Simulation summary

- LiCuIn2Se4 (I-42m): DFT (PBEsol) computed min. direct gap 0.288 eV; vs experimental value: LiCuIn2Se4 (alloy, I-42d): band gap = 1.5 eV
- CrZr2NbN4 (I-4m2), spins ferromagnetic: r2SCAN meta-GGA (remark: doubtful: it includes the strain energy of another functional's geometry) formation energy -1.45 eV/atom
- C12H4N4S3 (Pna2_1), at 1.5 GPa: MACE-MPA-0+D3(BJ) (machine-learned potential) (remark: without LO-TO splitting) highest Γ-point phonon frequency 3147 cm-1
- MgHg3S4 (R3m): DFT (PBEsol) formation energy -0.48 eV/atom
- HfZrV6Ge4 (Amm2), +2.4% biaxial strain in the (001) plane: HSE06 hybrid DFT strain energy 17.12 meV atom⁻¹, average in-plane stress (tensile positive) 7.281 GPa
- CsCl-type TiRu: TPSS reflectance (589 nm) 60.77 %, index of refraction n for 589 nm light 5.618, 589 nm extinction coefficient 3.672, index of refraction n for 193 nm light 0.839, 193 nm extinction coefficient 2.783
- SrYF5 (P4/mmm): SevenNet-0+D3(BJ) (machine-learned potential) formation energy -4.03 eV/atom
- Rb2PdH6 (Fm-3m), +0.5% biaxial strain in the (001) plane: r2SCAN meta-GGA (remark: doubtful) electron effective mass 0.70 m_e
- NbRu4Al3 (Cmmm), +0.8% biaxial strain in the (100) plane: HSE06 hybrid DFT computed bandgap energy 0.00 eV
- InNi7O12 (Im-3): CHGNet 0.3.0 (machine-learned potential) V/N 9.6 Å³ per atom
- GaIn3P2Sb2 (Amm2): PET-OMAD-S (machine-learned potential) V/N 28.3 Å³ per atom
- Pd2NiSi4 (C2/m), -1.6% uniaxial strain along [100]: MACE-MPA-0 (machine-learned potential) strain energy 0.842 meV atom⁻¹, uniaxial stress σ (positive in tension) -1.103 GPa
- Ru3NiGa4 (R-3m), on the lattice of Ru3PtGa4: DFT (PBEsol) electronic DOS in a window of about ±0.2 eV centered on the Fermi energy 0.360 states/eV per atom
- Zr2Ru3PtSi2Ge (Amm2): HSEsol V/N 14.9 Å³ per atom
- Sc5Ni (C2/m), at 8 GPa: r2SCAN meta-GGA longest Sc–X distance (X = first-shell neighbor) 3.642 Å, change in cell volume -10.25 %
- GaSiSbN4 (R3): PET-MAD-S 1.6 (machine-learned potential) (remark: without LO-TO splitting) highest Γ-point phonon frequency 1193 cm-1